Computed values

YbAgGe (space group P-62m) by GGA-PBEsol => spin moment of Yb 0.00 μB; vs lab value: ordered moment = 1.62 μB (for Yb, neutron diffraction)
LiO₈W₂Yb (space group P2/c) by PBE+U => spin moment of Yb 0.82 μB
pyrochlore ytterbium titanate by HSE => spin moment of Yb 0.97 μB; vs lab value: ordered moment = 0.95 μB (for Yb, at 0.06 K, by neutron diffraction, on a powder)
KYbW2O8 (space group C2/c) by revPBE => spin moment of Yb 0.81 μB
ytterbium orthophosphate (YbPO₄) (space group I4₁/amd) by GGA-PBE => spin moment of Yb 0.81 μB
spinel CdS₄Yb₂ by GGA-PBE => spin moment of Yb 0.48 μB
YbAs (space group Fm-3m) by rev-vdW-DF2 => spin moment of Yb 0.00 μB; vs lab value: ordered moment = 0.85 μB (for Yb)
NaS₂Yb (space group R-3m) by revPBE => spin moment of Yb 0.53 μB
ytterbium monophosphide (YbP) (space group Fm-3m) by rev-vdW-DF2 => spin moment of Yb 0.00 μB; vs lab value: ordered moment = 0.79 μB (for Yb)
Yb-211 (BaCuO₅Yb₂) by r²SCAN => spin moment of Yb 0.92 μB, spin moment of Cu 0.60 μB
NaYbP2S6 (space group P-1) by BEEF-vdW => spin moment of Yb 0.47 μB
Ba2YbTaO6 (space group Fm-3m) by BLYP => spin moment of Yb 0.84 μB
perovskite ytterbium ferrite by GGA-PBEsol => spin moment of Yb 0.55 μB, spin moment of Fe 2.33 μB
K₆P₅S₂₀Yb₃ (space group C2/c) by revPBE+D3 (remark: it relaxed far from the starting structure) => spin moment of Yb 0.60 μB
KS₄SiYb (space group P2₁) by vdW-DF2 => spin moment of Yb 0.54 μB
Sr2YbNbO6 (space group P21/c) by RPBE => spin moment of Yb 0.82 μB